Formula & Symmetry & Theory & Remark & Result & expt. \\
\hline
brannerite-type magnesium metavanadate & - & DFT (r2SCAN) & without LO-TO splitting & highest-frequency Γ mode without LO–TO splitting 962 cm⁻¹ & highest zone-centre phonon 925 cm⁻¹ (powder, Raman) \\
Sn2CuSr & Cmcm & DFT (r2SCAN) & - & mean atomic volume 25.5 Å³ per atom & volume 25.24 Å³/atom (diffraction) \\